r²SCAN gives vuorelainenite (MnV2O4) a spin moment of Mn of 3.88 μB and a spin moment of V of 1.52 μB. When it is measured, the ordered moment is 4.2 μB (for Mn, roughly, at 5 K, by neutron diffraction, on a powder) and the ordered moment is 1.3 μB (for V, roughly, at 5 K, by neutron diffraction, on a powder).

HSE06+D3 predicts that Heusler Cu2MnIn has a spin moment of Mn of 4.24 μB.

GGA-PBEsol gives Mn5Si3O12 garnet a spin moment of Mn of 4.24 μB.

HSEsol predicts that CaMn2O4 in Pbcm, #57 has a spin moment of Mn of 3.23 μB. In experiments on it, the ordered moment is 3.6 μB (orthorhombic, for Mn, 4.2 K).

vdW-DF3-opt2 gives K2Mn(SO4)2·2H2O in P-1, #2 a spin moment of Mn of 4.15 μB.

optB86b-vdW predicts that alpha-manganese arsenide has a spin moment of Mn of 2.72 μB and a spin moment of As of 0.10 μB. Measurements on it find an ordered moment of 3.5 μB (NiAs type, powder, for Mn, 130 K, magnetic form factor extrapolated to zero scattering vector, neutron diffraction) and an ordered moment of 0.23 μB (NiAs type, for As, antiparallel to Mn moment, ferromagnetic state, neutron diffraction).

RPBE predicts that rhodochrosite (manganese carbonate) in R-3c, #167 has a spin moment of Mn of 4.27 μB. In the lab, it shows an ordered moment of 5 μB (calcite, for Mn).

PBE0 predicts that cesium manganese bromide in P6_3/mmc, #194 has a spin moment of Mn of 4.55 μB. Measurements on it find an ordered moment of 3.5 μB (CsNiCl3 type, for Mn, 4.5 K).

OFR2 predicts that Heusler Ru2MnGe has a spin moment of Mn of 3.03 μB. As measured, Ru2MnGe (Fm-3m) has an ordered moment of 3.8 μB (for Mn, neutron diffraction).

rVV10 gives MnPt in P4/mmm a spin moment of Mn of 3.63 μB. In the lab, MnPt (P4/mmm) shows an ordered moment of 4.3 μB (for Mn, neutron diffraction).

AM05 gives trimanganese tetraoxide in I4_1/amd, #141 a spin moment of Mn of 3.65 μB. When it is measured, the ordered moment is 3.05 μB (hausmannite, for Mn, 29 K, octahedral B site).

GGA-PBEsol predicts that sursassite Mn2Al3Si3O11(OH)3 has a spin moment of Mn of 4.12 μB.

GGA-PBE gives iseite (Mn2Mo3O8) a spin moment of Mn of 3.94 μB and a spin moment of Mo of 0.01 μB. Measurements on it find an ordered moment of 4.3 μB (for Mn, 4.2 K, neutron powder diffraction).

r²SCAN+D3 predicts that TbMnO3 in Pnma (remark: 4f moments left out) has a spin moment of Mn of 3.23 μB. Measurements on it find an ordered moment of 3.9 μB (single crystal, for Mn, 15 K, neutron diffraction).

r²SCAN0 gives tetragonal spinel zinc manganite a spin moment of Mn of 3.35 μB.

HSE06+D3 predicts that manganese phosphorus trisulfide in C2/m, #12 (remark: D3 may have made this false) has a spin moment of Mn of 4.41 μB. Experimentally, MnPS3 (C2/m) has an ordered moment of 4.43 μB (for Mn, by neutron diffraction).

revPBE+D3 predicts that Pb2MnO4 in P-421c has a spin moment of Mn of 2.35 μB.

r²SCAN0 gives spinel MnCr2S4 in Fd-3m a spin moment of Mn of 4.36 μB and a spin moment of Cr of 2.95 μB. In the lab, MnCr2S4 (Fd-3m) shows an ordered moment of 4.7 μB (powder, for Mn, 4.2 K, neutron diffraction) and an ordered moment of 3 μB (powder, for Cr, 4.2 K, neutron diffraction).

revPBE predicts that MnGa4 in Im-3m has a spin moment of Mn of 1.31 μB. When it is measured, the ordered moment is 0.8 μB (for Mn, at 1.5 K, by neutron powder diffraction, on a polycrystal).

HSEsol predicts that Mn3Ta2O8 in I4_1/a, #88 has a spin moment of Mn of 4.24 μB.

BLYP predicts that β-manganese(II) sulfide has a spin moment of Mn of 3.91 μB. Measurements on it find an ordered moment of 5 μB (β, for Mn, 4.7 K).

SCAN gives manganese iodide in P-3m1, #164 a spin moment of Mn of 4.55 μB. Experiment gives it an ordered moment of 4.6 μB (CdI2 type, for Mn, helimagnetic phase).

revPBE+D3 predicts that BaMn2Sb2 in I4/mmm, #139 (remark: D3 may have made this false) has a spin moment of Mn of 3.68 μB. In the lab, BaMn2Sb2 (I4/mmm) shows an ordered moment of 3.83 μB (for Mn, at 6 K, by neutron diffraction, on a single crystal).

vdW-DF3-opt2 predicts that monoclinic bismuth manganite in C2/c, #15 has a spin moment of Mn of 3.42 μB. In experiments on BiMnO3 (monoclinic perovskite, C2), the ordered moment is 3.2 μB (for Mn, 20 K, neutron powder diffraction).

r²SCAN0 gives tetragonal dimanganese boride in I4/mcm, #140 a spin moment of Mn of 3.81 μB and a spin moment of B of 0.46 μB.